Simulation summary

| crystal | symmetry | case | theory | remark | theoretical energy gap [eV] | measured |
|---|---|---|---|---|---|---|
| SnGeSe$_{2}$ | Pmc2$_{1}$, #26 | 2D sheet, 3-layer slab | HSEsol | - | 1.0 | - |
| (110) rock-salt sodium chloride surface | - | film thickness 10.0 Å | r²SCAN | - | 5.0 | bulk NaCl (Fm-3m): band gap = 8.7 eV (single crystal, direct) |
| Ge4Si | C2/m | (100) surface, 11.6 Å film, hydrogen-capped | GGA-PBE | - | 0.9 | bulk Ge0.8Si0.2 (alloy, Fd-3m): band gap = 0.86 eV (single crystal) |
| NaLiAl$_{2}$O$_{4}$ | C2/m, #12 | - | r²SCAN | - | 6.6 | - |
| monoclinic zirconia | P2$_{1}$/c, #14 | - | HSE | - | 5.2 | band gap = 5.83 eV (monoclinic, direct) |
| InGaSSe | Cm | sheet, 2 layers | PBE0@PBE | - | 2.8 | - |
| Ti4Fe3Co | Im-3m | - | r²SCAN | doubtful | 0.0 | - |
| (110) gamma titanium aluminide surface | - | film thickness 12.0 Å | GGA-PBE | - | 0.0 | bulk TiAl (phase not stated): band gap = 0 eV (metallic, no gap) |
| SnSTe | P3m1, #156 | 2D sheet, 2-layer slab | LDA (VWN) | - | 0.0 | - |
| (010) Zr$_{2}$NbMoC$_{4}$ surface | C2/m, #12 | film thickness 6.4 Å | r²SCAN | - | 0.0 | - |
| (11-20) CoAgAl$_{4}$ surface | R-3m, #166 | film thickness 6.2 Å | r²SCAN | - | 0.0 | - |
| (11-20) Cd$_{2}$ZnTe$_{3}$ surface | P3m1, #156 | film thickness 6.9 Å | HSE06@PBE | - | 2.2 | - |
| SnGeSb4Te8 | Cm | - | PBE+D3 | doubtful: the gap is so narrow that the bands may be crossed or inverted | 0.1 | - |
| BaSrHfSnO$_{6}$ | P2/m, #10 | - | HSE06@PBE | - | 5.2 | - |
| In$_{4}$Sb$_{3}$N | P-43m, #215 | - | TPSS | - | 0.0 | - |
| ZnSnAsP | Cc | - | HSE | - | 1.1 | - |
| SnSiGe4C6 | Cm | - | r²SCAN | - | 1.5 | - |
| GeSnSi$_{2}$O$_{8}$ | P3, #143 | - | HSE06@PBE | - | 4.6 | - |
| SiSe2 | I-42d | - | PBE+D3 | - | 2.3 | SiSe2 (phase not stated): band gap = 2.4 eV |
| GeSi2C2Sn | Cm | - | GGA-PBEsol | - | 0.0 | - |
| BiSb$_{3}$Se$_{3}$Te$_{3}$ | Cm, #8 | 2D sheet, 1-layer-thick film | HSE06@PBE | - | 1.3 | - |
| In$_{2}$PBr | Pmn2$_{1}$, #31 | - | HSE06@PBE | - | 1.4 | - |
| PbSiGe$_{18}$ | Pm, #6 | - | r²SCAN | - | 0.0 | - |
| (001) B20 nickel monosilicide surface | - | film thickness 4.5 Å | vdW-DF2 | - | 0.0 | bulk NiSi (Pnma): band gap = 0 eV (metallic, no gap) |
| Si7Ge4Sn3 | Cm | - | GGA-PBEsol | - | 0.3 | - |
| HgZnTeSe | P3m1, #156 | - | HSE | - | 0.2 | - |
| (100) t-hafnium oxide surface | - | film thickness 7.1 Å | HSE06@PBE | - | 5.5 | bulk HfO2 (monoclinic, P21/c): band gap = 6.0 eV (approximate) |
| monoclinic tantalum ditelluride | C2/m, #12 | - | LDA | - | 0.0 | band gap = 0 eV (metallic, no gap) |
| cubic boron arsenide | F-43m, #216 | - | r²SCAN | - | 1.4 | band gap = 1.82 eV (cubic (zinc blende), single crystal, 300 K, UV-visible absorption) |
| (11-20) Al$_{2}$PAs surface | R3m, #160 | film thickness 3.9 Å | PBE+D3(BJ) | - | 2.1 | - |
| Sb2SeTe2 | R3m | sheet, 1 layer | HSEsol | - | 1.1 | bulk Sb2SeTe2 (alloy, R-3m): band gap = 0.24 eV (300 K, infrared transmission) |
| (11-20) GeSi$_{3}$C$_{3}$Sn surface | P3m1, #156 | film thickness 8.5 Å | r²SCAN | - | 0.0 | - |